Task: estimate the GGA-PBEsol result for NaCl-type SmTe (4f states included as valence states).
Answer: longitudinal sound speed 3.27 km/s, transverse elastic wave velocity 1.91 km/s and characteristic Debye temperature Θ 188 K
Experiment gives it a Debye temperature of 151 K (NaCl type, 298 K, diffraction, X-ray Debye-Waller factors).

Q: What does r²SCAN+D4 give for pyrite-type NiSe2 (Pa-3)?
A: The longitudinal sound speed is 4.85 km/s, the transverse elastic wave velocity is 2.94 km/s and the characteristic Debye temperature Θ is 369 K.
Experiment gives NiSe2 (Pa-3) a Debye temperature of 297 K (calorimetric, low-temperature limit).

Task: estimate the RPBE result for YNiGe3 (Cmmm).
Answer: longitudinal sound speed 4.99 km/s, transverse elastic wave velocity 2.91 km/s and characteristic Debye temperature Θ 359 K
In the lab, it shows a Debye temperature of 236 K (from the heat capacity, on a single crystal).

Task: estimate the revPBE result for K4Si23 (Pm-3n).
Answer: longitudinal sound speed 7.56 km/s, transverse elastic wave velocity 4.64 km/s and characteristic Debye temperature Θ 553 K
As measured, it has a Debye temperature of 577 K (type-I clathrate).

Task: estimate the r²SCAN+D3 result for rock salt RbF (Fm-3m).
Answer: longitudinal sound speed 3.61 km/s, transverse elastic wave velocity 1.92 km/s and characteristic Debye temperature Θ 220 K
In experiments on it, the longitudinal speed of sound is 3.42 km/s (rock salt, polycrystal), the transverse speed of sound is 1.828 km/s (rock salt, 295 K, Hill average of single-crystal constants, ultrasonic pulse) and the Debye temperature is 216 K (NaCl structure, 298 K, from Debye-Waller factors, X-ray/neutron diffraction or Mossbauer).

Q: What does optB88-vdW give for half-Heusler BiPtLu (F-43m)?
A: The longitudinal sound speed is 3.37 km/s, the transverse elastic wave velocity is 1.74 km/s and the characteristic Debye temperature Θ is 199 K.
As measured, BiPtLu (F-43m) has a Debye temperature of 190 K (cubic half-Heusler, calorimetric, specific heat).

Q: What does revTPSS give for monoclinic V2NaO4 (C2/c)?
A: The longitudinal sound speed is 5.94 km/s, the transverse elastic wave velocity is 3.27 km/s and the characteristic Debye temperature Θ is 427 K.

Q: What does rVV10 give for α-SnS?
A: The longitudinal sound speed is 3.44 km/s, the transverse elastic wave velocity is 1.96 km/s and the characteristic Debye temperature Θ is 216 K.
In experiments on SnS (Pnma), the longitudinal speed of sound is 3715 m/s (ultrasonic pulse echo), the transverse speed of sound is 1.701 km/s (ultrasonic pulse echo) and the Debye temperature is 300 K (orthorhombic layer, calorimetric, three-dimensional Debye fit over narrow temperature range).

Q: What does r²SCAN+D4 give for L10 HgPt?
A: The longitudinal sound speed is 3.44 km/s, the transverse elastic wave velocity is 1.44 km/s and the characteristic Debye temperature Θ is 186 K.
In experiments on HgPt (phase not stated), the Debye temperature is 206 K (from two-phase Hg63Pt37 sample, Mössbauer recoil-free fraction).

Task: estimate the SCAN result for MgO.
Answer: longitudinal sound speed 9.94 km/s, transverse elastic wave velocity 6.18 km/s and characteristic Debye temperature Θ 967 K
In experiments on MgO (Fm-3m), the longitudinal speed of sound is 9.696 km/s (rock salt, 293 K, Hill average of single-crystal constants, resonance), the transverse speed of sound is 6.01 km/s (periclase, 298 K, isotropic average from elastic moduli) and the Debye temperature is 942 K (periclase).

Q: What does vdW-DF3-opt2 give for rock salt YS (Fm-3m)?
A: The longitudinal sound speed is 5.83 km/s, the transverse elastic wave velocity is 3.09 km/s and the characteristic Debye temperature Θ is 347 K.
When YS (Fm-3m) is measured, the longitudinal speed of sound is 5.79 km/s (from the elastic constants, on a single crystal), the transverse speed of sound is 3.181 km/s (single crystal, isotropic average of ultrasonic single-crystal elastic constants) and the Debye temperature is 358 K (single crystal, calorimetric, low-temperature specific heat).

Q: What does MS2 give for CsCl-type InPd?
A: The longitudinal sound speed is 4.15 km/s, the transverse elastic wave velocity is 1.79 km/s and the characteristic Debye temperature Θ is 229 K.